Simulation summary

formula, space group, case, functional, volume per atom [Å^3/atom], observed
tetragonal ordered W0.75Mo0.25O3, "P4mm, No. 99", -1.6% biaxial strain in the (001) plane, PET-OMat-S (machine-learned potential), 14, -
monoclinic As1 Mg1 O6 V1, "Cm, No. 8", -0.75% uniaxial strain along [001], r2SCAN, 12, -
orthorhombic Cr1 Ge2 Si2 W1, "Amm2, No. 38", -1% biaxial strain in the (100) plane, LDA, 13, -
hexagonal As1 Mn1 Ru1, "P-62m, No. 189", -2% biaxial strain in the (0001) plane, PBE, 15, unstrained As1 Mn1 Ru1 (P-62m): volume 14.76 Å³/atom (diffraction)